Simulation summary

| crystal | symmetry | system | expt. | theory | remark | result |
|---|---|---|---|---|---|---|
| Ni (nickel) | - | - | volume = 10.94 Å³/atom (293 K, diffraction) | r²SCAN | - | average volume per atom 10.5 Å^3/atom |
| ScZnAlO4 | R3m | - | - | MACE-MPA-0 (machine-learned potential) | - | formation energy -2.62 eV/atom |
| SnSSe | - | sheet | - | revPBE | doubtful | electron affinity 5.72 eV |
| Sc2GaAlO6 | R3 | at 10 GPa | - | SCAN | - | theoretical band gap Eg 5.54 eV |
| SnSi3CGe3 | Cm | - | - | GFN1-xTB (tight binding) | doubtful: the gap is so narrow that the bands may be crossed or inverted | theoretical minimum direct band gap 0.337 eV |
| CSn5 | P3m1 | - | - | PET-OMat-S (machine-learned potential) | - | average volume per atom 29.7 Å^3/atom |
| PtSSe | - | sheet | - | revTPSS | doubtful | electron affinity 4.08 eV |
| PtCoSi4 | R-3m | - | - | PBE | - | formation energy -0.46 eV/atom |
| CoCuSi2 | Pmn2_1 | - | - | rSCAN | - | density of electronic states g(E) within roughly 0.2 eV on either side of the Fermi level 0.339 states/eV per atom |
| TaSiC2 | Pm | - | - | PBE | doubtful: it includes the strain energy of another functional's geometry | formation energy 0.04 eV/atom |
| titanium(IV) oxide-B | - | - | TiO2 (anatase, I41/amd): electron mass = 1 m_e (smallest effective mass, slightly oxygen-deficient) | r²SCAN | - | CBM effective mass 2.12 mₑ |
| ZnAl2 | I4/mmm | at 4 GPa | - | PBEsol | - | average volume per atom 14.9 Å^3/atom |